Calculated properties

Formula, Space group, System, measured, Functional, Remark, Result
Cu2ZnSnS3Se, P1, +1% uniaxial strain along [010], -, r²SCANh, -, theoretical smallest valence-to-conduction band gap at the same k-point 1.007 eV
Mo2Nb3N5, P-6m2, -, -, LDA (VWN), -, theoretical E_gap 0.00 eV
BaSnZr2O6, Imm2, -, -, HSE12, -, theoretical E_gap 3.96 eV
SrCu2SiS4, I-42m, "biaxial ε∥ = +1.2%, (001) plane", "unstrained SrCu2SiS4 (P31): smallest direct gap 3.4 eV (powder, diffuse reflectance)", PBEsol, -, theoretical smallest valence-to-conduction band gap at the same k-point 1.162 eV
VReAs, P4/nmm, -, -, HSEsol, -, density of states within about 0.4 eV of the Fermi energy 0.447 states/eV per atom
V4AuC2P, P-6m2, on the lattice of Ta4AuC2P, -, PBEsol, -, density of states within about 0.2 eV of the Fermi energy 0.755 states/eV per atom
Hg2Mg2Se3Te, P-4m2, +1.6% biaxial strain in the (100) plane, -, v2-sregTM, -, theoretical smallest valence-to-conduction band gap at the same k-point 0.392 eV
CdLaZnIn2, I4mm, -, -, PBEsol, -, product of resistivity and electron mean free path in the ab plane 20.45 10⁻¹⁶ Ω m²; ρλ along the c-axis 47.39 10⁻¹⁶ Ω m²; Poisson's ratio from the Hill-averaged bulk and shear moduli 0.269; polycrystalline P-wave velocity 3.865 km/s; transverse wave speed cT in a polycrystalline solid 2.174 km/s; Debye temperature from elastic wave velocities 251.3 K
ordered In0.5Al0.5P, P-4m2, "ε_biax = +3% in the (100) plane, all other strains zero", -, PBEsol, without LO-TO splitting, top zone-centre optical mode 400 1/cm
LuCuNO, P4/mmm, -, -, PET-OMat-S (machine-learned potential), -, elastic modulus C44 77.19 GPa; Poisson's ratio from the Hill-averaged bulk and shear moduli 0.281; polycrystalline P-wave velocity 5.402 km/s; transverse wave speed cT in a polycrystalline solid 2.979 km/s; Debye temperature from elastic wave velocities 434.4 K
Sc4InC2S, P-6m2, -, -, PBEsol, -, elastic modulus C33 208.7 GPa; elastic modulus C44 55.47 GPa; Poisson's ratio from the Hill-averaged bulk and shear moduli 0.227; polycrystalline P-wave velocity 6.697 km/s; transverse wave speed cT in a polycrystalline solid 3.980 km/s; Debye temperature from elastic wave velocities 514.7 K
Ta4CoSi, I422, -, -, WC, -, density of states within about 0.2 eV of the Fermi energy 0.896 states/eV per atom
PbS, P21/m, at 1.5 GPa, "PbS (Fm-3m) at ambient pressure: highest zone-centre phonon 65.04 cm⁻¹ (300 K, zone-centre TO phonon)", r2SCAN, without LO-TO splitting, top zone-centre optical mode 267 1/cm
YCuP2, I-4m2, -, -, TM, -, ΔHf -0.84 eV per atom
PdO2F, C2221, -, -, LDA, without LO-TO splitting, top zone-centre optical mode 1060 1/cm
BiPO4, I41/a, -, -, PBEsol, -, isotropic shear modulus μ (Hill approximation) 33.26 GPa; isotropic Young's modulus in the Voigt–Reuss–Hill (VRH) scheme 92.91 GPa; elastic modulus C11 221.6 GPa; elastic modulus C12 149.3 GPa; elastic modulus C13 106.1 GPa
Rb2NaP, P63/mmc, "biaxial ε∥ = -0.75%, (0001) plane", -, r2SCAN, without LO-TO splitting, top zone-centre optical mode 179 1/cm
CaYIr3Rh, R3m, -, -, PBEsol, -, "density of states within about 0.4 eV of the Fermi energy 0.772 states/eV per atom; isotropic shear modulus μ (Hill approximation) 75.46 GPa; isotropic Young's modulus in the Voigt–Reuss–Hill (VRH) scheme 200.1 GPa; maximum zone-centre vibrational frequency of the computational cell 242.0 1/cm; E_mix (ref. CaYIr4 and CaYRh4, both F-43m) -8.215 meV atom⁻¹; Poisson's ratio from the Hill-averaged bulk and shear moduli 0.326"
RuPtAgAl3, Amm2, -, -, r2SCAN, -, ΔHf -0.47 eV per atom
InGa2P3, I-4m2, "biaxial ε∥ = +1.2%, (001) plane", -, PBEsol, without LO-TO splitting, top zone-centre optical mode 350 1/cm
Ba2CaTa2O8, R-3m, -, -, r2SCAN, -, maximum zone-centre vibrational frequency of the computational cell 916.2 1/cm
Sr2Bi2O7, Imma, -, -, r2SCAN, without LO-TO splitting, top zone-centre optical mode 681 1/cm
ordered Si0.5Sn0.5, Cm, -, -, LDA, without LO-TO splitting, top zone-centre optical mode 463 1/cm
RuCu2Ag, F-43m, -, -, TPSS, -, ΔHf 0.51 eV per atom